When Al2GaP3 [Cm] is calculated with PBE0@PBE, the calculated Eg^dir is 3.138 eV. Measurements on InS (Pnnm) find a smallest direct gap of 2.58 eV (orthorhombic, single crystal, 10 K, optical absorption). We ran GW (G0W0@PBE) on orthorhombic InS (relaxed from the Pnnm structure) and found that its calculated Eg^dir is 2.193 eV. We ran GGA-PBE on Os2LaSi2 [I4/mmm] and found that its ρ × λ parallel to the c axis is 9.708 10⁻¹⁶ Ω m². We ran HSEsol on a 2D form of BiSbTe3 and found that its calculated band gap is 1.11 eV. Experiment gives SiO2 (P41212) a volume of 14.40 Å³/atom (338 K, diffraction). We ran MACE-MPA-0 (machine-learned potential) on α-cristobalite SiO2 and found that its mean atomic volume is 15.5 Å³/atom. When ordered Sn0.5Si0.5C [P3m1] is calculated with r²SCAN (remark: doubtful: it includes the strain energy of another functional's geometry), the E_form is 0.36 eV per atom. We ran r²SCAN on a 2D form of CdPSe3 (under an in-plane biaxial strain of +2%) (remark: doubtful) and found that its calculated Eg^dir is 1.984 eV. We ran GGA-PBEsol on CdSnSeTe [P4mm] (remark: doubtful) and found that its N(E) within ~0.2 eV of EF is 0.225 states/eV per atom and its mean Fermi speed is 6.172 10⁵ m/s. When Ni3CoFe2Mn2 [P4mm] (at 20 GPa) is calculated with r²SCAN (remark: doubtful), the spin polarization around the Fermi energy is -44.25 %. We ran GFN1-xTB (tight binding) on Ga6SbAs5 [P3m1] (+4.5% biaxial strain parallel to (11-20)) and found that its mean atomic volume is 26.5 Å³/atom. Experiment gives unstrained AlRu (Pm-3m) a band gap of 0 eV (metallic, no gap). We ran GGA-PBE on B2 AlRu [Pm-3m] (+2.4% biaxial strain parallel to (001)) and found that its calculated band gap is 0.00 eV. We ran PBE+D3(BJ) on Sn4VS9Se [P3m1] and found that its mean atomic volume is 21.7 Å³/atom. In experiments on unstrained CuZr (amorphous, metallic glass), the density is 7.33 g/cm³. When B2 CuZr (-1.5% biaxial strain parallel to (001)) is calculated with r²SCAN, the density is 7.490 g/cm³, the mean NN distance is 2.815 Å, the minimum first-shell distance around Zr is 2.815 Å, the longest Zr–neighbour distance in the first coordination sphere is 2.815 Å and the strain component in the direction normal to (001) is 2.565 %. When MoTiNb2Ta2N6 [P-6] is calculated with GGA-PBE, the N(E) within ~0.4 eV of EF is 0.159 states/eV per atom. We ran MACE-MPA-0 (machine-learned potential) on AlIn5Pt3 [P3m1] (-1.5% axial strain in the [0001] direction) and found that its strain energy Es is 1.267 meV atom⁻¹ and its longitudinal stress in uniaxial tension (+) or compression (−) is -1.249 GPa. We ran GGA-PBEsol on alpha-PbO2-type MgH2 (+1% biaxial strain parallel to (001)) and found that its calculated Eg^dir is 3.496 eV.